Computed values

CuNb (space group No. 221)
functional: revPBE
formation energy: 0.2 eV/atom

GdPd (space group Cmcm), -0.5% uniaxial strain along [010]
functional: DFT (PBEsol)
longest distance from Gd to its first shell of neighbours: 2.990 Å
mean transverse strain: 0.210 %

F2Ge2O (space group No. 12), -1.5% (001) biaxial strain, out-of-plane dimension fixed
functional: HSE06@PBE
theoretical smallest direct gap: 4.238 eV

zinc-blende gallium(III) arsenide (space group No. 216), (001)-plane biaxial strain: -0.75%
functional: Tersoff (force field)
volume: 22 Å³/atom
measured: unstrained GaAs (F-43m): volume 22.59 Å³/atom (diffraction)

CuPd3 (space group No. 65)
functional: MEAM (force field)
volume: 14 Å³/atom

Al4TeSe2S (space group P3m1), on the lattice of Ga4TeSe2S
functional: HSEsol
theoretical band gap: 1.5 eV

tricesium hexafluoroaluminate (Cs3AlF6) (space group No. 225)
functional: DFT (PBE)
theoretical band gap: 6.3 eV

AgMo (space group No. 65), -1.2% [100] uniaxial strain
functional: DFT (PBEsol)
volume: 16 Å³/atom

AlAsInP (space group No. 156), +3% [11-20] uniaxial strain
functional: DFT (PBE)
mean transverse strain: -0.769 %

C2HfSi (space group No. 160)
functional: SevenNet-l3i5+D3(BJ) (machine-learned potential)
volume: 13 Å³/atom

Ag5Pd4Sn3 (space group No. 156)
functional: DFT (PBEsol)
density of states within about 0.4 eV of the Fermi level: 0.362 states/eV per atom

cubic LaAlO3 (space group Pm-3m), +2.25% biaxial strain in the (001) plane
functional: BLYP+D4
remark: without LO-TO splitting
highest zone-center phonon frequency: 701 cm-1

PtS4Sn (space group No. 164)
functional: optB88-vdW
remark: without LO-TO splitting
highest zone-center phonon frequency: 338 cm-1

C5HfNb5 (space group No. 8)
functional: DFT (PBEsol)
volume: 12 Å³/atom

Co9NbTaTi (space group No. 99), (001)-plane biaxial strain: +0.8%
functional: DFT (PBEsol)
strain normal to the (001) plane: -0.791 %

Cd3MgSe3Te (space group No. 156)
functional: DFT (PBE)
mean electron effective mass: 0.09 m_e